r2SCAN run on Mo4FeB3 (I4/mcm) finished: EFG Vzz (Mo) = -5.14 ×10²¹ V/m², asymmetry parameter of the electric field gradient at Mo = 0.01, Mo quadrupolar coupling magnitude = 2.73 MHz, highest Mo NQR frequency = 0.820 MHz, EFG Vzz (Fe) = 2.76 ×10²¹ V/m², asymmetry parameter of the electric field gradient at Fe = 0.06
r²SCAN+rVV10 run on Cl5NaRbSc (C2/c, no. 15) finished: c-axis electron effective mass = 1.3 m0, conduction-band effective mass along the bc-plane normal = 15 m0
r2SCAN run on InPd5Zn4 (P4/mmm, no. 123) finished: avg. Bader charge (Pd) = -0.50 e, avg. Bader charge (Zn) = 0.48 e, avg. Bader charge (In) = 0.60 e
r2SCAN run on In3Mg6Ni (Pnnm, no. 58) finished: energy width ΔE of the hyperbolic window = 0.00 eV, interband ε2 averaged over 800–2500 nm = 67
r²SCAN+rVV10 run on NaAgSn2I6 (R3) finished: mean energy of the filled iodine 5p states measured from the valence band edge = -2.58 eV
r2SCAN run on AlCa2O6Ru (C2/m, no. 12) finished: number of 3p electrons per aluminum atom in filled states = 0.6, mean energy of the filled aluminum 3p states measured from the valence band edge = -4.86 eV, number of 4d electrons per ruthenium atom in filled states = 5.6, mean energy of the filled ruthenium 4d states measured from the valence band edge = -4.38 eV, number of 2p electrons per oxygen atom in filled states = 5.1, mean energy of the filled oxygen 2p states measured from the valence band edge = -3.01 eV
r2SCAN run on Cu2S2Sr (Pnma, no. 62) finished: energy above the hull (EAH) = 12 meV atom⁻¹, cohesion energy = 4.21 eV/atom, D_calc = 5.15 g/cm3
r2SCAN run on Au6InV (P4/mmm, no. 123) finished: total magnetic moment per atom = 0.0 μB per atom
r²SCAN+rVV10 run on AgCuGeTe4Zn (I-4, no. 82) finished: average Bader volume per Ag atom = 24.3 Å3, average Bader volume per Cu atom = 16.7 Å3, average Bader volume per Zn atom = 17.5 Å3, average Bader volume per Ge atom = 21.2 Å3, average Bader volume per Te atom = 36.8 Å3
r2SCAN run on CN2O2Y6 (C2/m, no. 12) finished: incompressibility = 128 GPa
r2SCAN run on Nb6Ta2W (P-1, no. 2) finished: avg. Bader charge (Ta) = -0.14 e, avg. Bader charge (Nb) = 0.18 e, avg. Bader charge (W) = -0.81 e
r²SCAN+U+rVV10 run on Cl7Mn2Rb3 (I4/mmm, no. 139) finished: energy separation to the next valence band of the same spin = 0.00 eV
r2SCAN run on CoNi5Ti6 (C2/m, no. 12) finished: plasma frequency ωp = 2.92 eV, root-mean-square Fermi velocity = 2.45 ×10⁵ m/s, figure of merit ρ0λ = 16.1 ×10⁻¹⁶ Ω m², min. plasma freq. = 2.09 eV, maximum plasma energy ħω_p = 3.46 eV, ρλ product along the best axis = 12.0 ×10⁻¹⁶ Ω m²
r2SCAN run on Fe2Ir3Rh3 (Pmmm, no. 47) finished: calculated energy gap = 0.0 eV
r²SCAN shifted to the HSE06 gap run on HgLi2O4Si (I-42m, no. 121) finished: index of refraction at 589 nm for light polarized perpendicular to the c-axis = 1.94, refractive index for 589 nm light polarised parallel to the c-axis = 1.85
r2SCAN run on O8P2SrZr (P-1, no. 2) finished: me* (2° from a*) = 2.8 m0, electron effective mass at 5° from the b axis = 23 m0, effective mass of electrons at an angle of 6° to the normal of the ab plane = 46 m0
HSE06 run on CoNd2O6Pt (P21/c, no. 14) (remark: 4f levels left out) finished: calculated energy gap = 3.3 eV
r2SCAN run on CaY2Zn6 (P6/mmm, no. 191) finished: energy width ΔE of the hyperbolic window = 0.00 eV, interband ε2 averaged over 800–2500 nm = 37
HSE06 run on BaF5Pd (P-1, no. 2) finished: calculated smallest direct band-gap energy Eg,dir = 2.44 eV, calculated band gap in the presence of spin-orbit coupling = 2.32 eV
HSE06 run on Al2S4Zn (P-42m, no. 111) finished: calculated energy gap = 4.1 eV [observed: Al2S4Zn (Fd-3m): band gap 3.5 eV (single crystal, 300 K, optical absorption edge)]
r²SCAN+rVV10 run on Br12CaCs4Sn3 (Im-3m, no. 229) finished: calculated band gap in the presence of spin-orbit coupling = 1.31 eV
r2SCAN run on C3CdCsN3S3 (P21/c, no. 14) finished: B/G ratio = 1.83, longitudinal sound velocity = 2.71 km/s, transverse wave speed cT = 1.53 km/s, Debye velocity = 1.70 km/s, Debye temperature (ΘD) = 179 K, minimum phonon thermal conductivity = 0.40 W/(m K)
r2SCAN run on Mg3N3W (Cmcm, no. 63) finished: average Bader volume per Mg atom = 4.9 Å3, average Bader volume per W atom = 19.5 Å3, average Bader volume per N atom = 15.4 Å3
r2SCAN run on HfLa2Pt4Si3 (P-4m2, no. 115) finished: number of 5d electrons per lanthanum atom in filled states = 2.2, mean energy of the filled lanthanum 5d states measured from the Fermi level = -2.76 eV, number of 4f electrons per lanthanum atom in filled states = 0.2, mean energy of the filled lanthanum 4f states measured from the Fermi level = -2.30 eV, number of 5d electrons per hafnium atom in filled states = 3.0, mean energy of the filled hafnium 5d states measured from the Fermi level = -2.96 eV